First-principles data

Heusler TiCo2Al
functional: WC
density of states N(E) averaged over approximately E_F ± 0.4 eV: 0.583 states/eV per atom
spin polarization around the Fermi energy: 39.00 %
highest spin magnetic moment among all atomic sites: 0.604 μ_B
experimental value: ordered moment = 0.35 μB (for Co)

Y2P2TeSe (space group P-1)
functional: AM05
density of states N(E) averaged over approximately E_F ± 0.4 eV: 0.230 states/eV per atom

Cd4SnS4Se (space group Cm), neutral Va(S) (site 3 of 4), 30-atom cell
functional: r²SCAN
remark: doubtful: the average over energy may be far from the value at the Fermi level itself, and can even change the other way
density of states N(E) averaged over approximately E_F ± 0.4 eV: 0.109 states/eV per atom

BaPd2P (space group I41/amd), Au substituting for Pd, 1 in 16
functional: r²SCAN
density of states N(E) averaged over approximately E_F ± 0.4 eV: 0.304 states/eV per atom

La2RuPd (space group Fm-3m), neutral Ru-on-La antisite, 32-atom cell
functional: GGA-PBEsol
density of states N(E) averaged over approximately E_F ± 0.4 eV: 0.701 states/eV per atom

Hf4AuC2S (space group P-6m2), neutral Va(C), 32-atom cell
functional: GGA-PBEsol
density of states N(E) averaged over approximately E_F ± 0.4 eV: 0.449 states/eV per atom

Ca-Y-Ir compound CaYIr4 (space group F-43m), Sr(Y), 1 in 4
functional: vdW-DF-cx
density of states N(E) averaged over approximately E_F ± 0.4 eV: 0.801 states/eV per atom

Ta2W2S3Se5 (space group P3m1), neutral Va(Se) (site 1 of 5), 48-atom cell
functional: r²SCAN+rVV10
density of states N(E) averaged over approximately E_F ± 0.4 eV: 0.357 states/eV per atom